Simulation summary

In₄Al₂N₃As₃ (space group P3m1)
functional: PET-MAD-S 1.6 (machine-learned potential)
volume: 19.6 Å³/atom

UAsTe (space group P4/nmm), (001) in-plane biaxial strain of +3%
functional: MS0
net moment: 0.80 μB/atom
expt.: unstrained UAsTe (I4/mmm): saturation moment per atom 0.43 μB (magnetization)

RuCoSi₄ (space group R-3m), P = 10 GPa
functional: AM05
density of states within about 0.4 eV of the Fermi level: 0.373 states/eV per atom

CTe₂ (space group Pa-3)
functional: rev-vdW-DF2
remark: doubtful: two programs disagree under rev-vdW-DF2
volume: 34.7 Å³/atom